{"compound": "PbSi5", "space_group": "P3m1", "method": "DFT (PBEsol)", "V/N [Å³/atom]": 23.1}
{"compound": "Sc3B2N5", "space_group": "C2/m", "method": "PET-OMAD-S (machine-learned potential)", "Hill-averaged shear modulus GH [GPa]": 65.93, "Hill-averaged Young's modulus [GPa]": 171.9}
{"compound": "InAlS3", "space_group": "C2/m", "method": "DFT (PBE)", "enthalpy of formation [eV per atom]": -0.74}
{"compound": "HfV2O7", "space_group": "Pa-3", "system": "+2.4% biaxial strain in the (111) plane", "method": "DFT (PBEsol)", "E_strain [meV per atom]": 7.688, "average in-plane normal stress (+ tensile, − compressive) [GPa]": 3.202}
{"compound": "MgHgZn2S4", "space_group": "P3m1", "system": "+2.4% biaxial strain in the (0001) plane", "method": "DFT (PBEsol)", "calculated band gap [eV]": 0.86}
{"compound": "O3-type NaCrS2", "method": "DFT (LDA)", "average electron effective mass [m_e]": 0.77}
{"compound": "HfSnO4", "space_group": "P2_1/m", "method": "DFT (PBEsol)", "V/N [Å³/atom]": 11.4}
{"compound": "CdZnW2O8", "space_group": "P2", "system": "+3% biaxial strain in the (010) plane", "method": "DFT (PBEsol)", "remark": "doubtful", "hole effective mass (harmonic mean over directions) [m_e]": 1.472}
{"compound": "LiInOTe", "space_group": "Pmm2", "system": "-2.25% biaxial strain in the (001) plane", "method": "DFT (PBE)", "remark": "doubtful", "E_strain [meV per atom]": 3.376}
{"compound": "demicheleite-(Br) (BiSBr)", "space_group": "Pnma", "system": "+3.6% uniaxial strain along [010]", "method": "HSE06@PBE", "calculated smallest direct gap [eV]": 2.683, "lab value": "BiSBr (Pnma): smallest direct gap 2.25 eV (nanostructure, optical absorption)"}
{"compound": "Sr2NiBi2O6", "space_group": "Cmce", "method": "PBE+U", "highest spin moment of any atom [Bohr magnetons]": 1.680}
{"compound": "MgI2", "space_group": "R-3m", "method": "DFT (LDA)", "bulk elastic modulus [GPa]": 22}
{"compound": "CuBiF4", "space_group": "R-3m", "system": "at 7.5 GPa", "method": "DFT (PBE)", "V/N [Å³/atom]": 13.4}
{"compound": "WMoO6", "space_group": "Pmn2_1", "system": "+2% biaxial strain in the (010) plane, other dimensions held", "method": "HSE06@PBE", "calculated smallest direct gap [eV]": 4.200}
{"compound": "CuInSe2", "space_group": "R3m", "system": "+2% uniaxial strain along [11-20], other dimensions held", "method": "PET-OMat-S (machine-learned potential)", "E_strain [meV per atom]": 2.656, "σ (uniaxial, tension positive) [GPa]": 1.658}
{"compound": "Hf2CN", "space_group": "R-3m", "method": "DFT (PBE)", "mass per unit volume [g/cm3]": 13.11, "a-axis length [Å]": 3.248, "mean distance between the hafnium site and the 6 closest atoms [Å]": 2.297}
{"compound": "WS2", "system": "ultrathin sheet, -1% biaxial strain in its plane", "method": "DFT (PBE)", "electron affinity χ [eV]": 3.73}
{"compound": "MgInAlO4", "space_group": "R3m", "system": "+1.6% biaxial strain in the (0001) plane", "method": "DFT (PBEsol)", "calculated smallest direct gap [eV]": 2.663}
{"compound": "Mo2SSe2Te", "space_group": "P3m1", "method": "rSCAN", "calculated band gap [eV]": 0.44}
{"compound": "α-cristobalite SiO2", "space_group": "P4_12_12", "system": "+2% biaxial strain in the (110) plane", "method": "PET-OMAD-S (machine-learned potential)", "V/N [Å³/atom]": 15.5, "lab value": "unstrained SiO2 (P41212): volume 14.27 Å³/atom (296 K, diffraction)"}
{"compound": "scheelite-type NaLaW2O8", "space_group": "I-4", "system": "+1% uniaxial strain along [001]", "method": "DFT (PBE)", "mean transverse strain ε_trans [%]": -0.212}
{"compound": "TaSnS4", "system": "ultrathin sheet", "method": "DFT (PBEsol)", "density of states within about 0.2 eV of the Fermi energy [states/eV per atom]": 0.419}
{"compound": "Ni2SiO4", "space_group": "Fd-3m", "system": "spins alternating (001) planes", "method": "DFT (PBE)", "highest spin moment of any atom [Bohr magnetons]": 1.609, "ΔE relative to the ferromagnetic (FM) start [meV per Ni atom]": 25.41, "lab value": "Ni2SiO4 (Pnma): ordered moment 2.08 μB (for Ni, the larger of two sites' moments, at 2 K, by neutron diffraction, on a powder)"}
{"compound": "In2Ag3Sn2", "space_group": "C2/m", "method": "DFT (PBE)", "V/N [Å³/atom]": 22.7}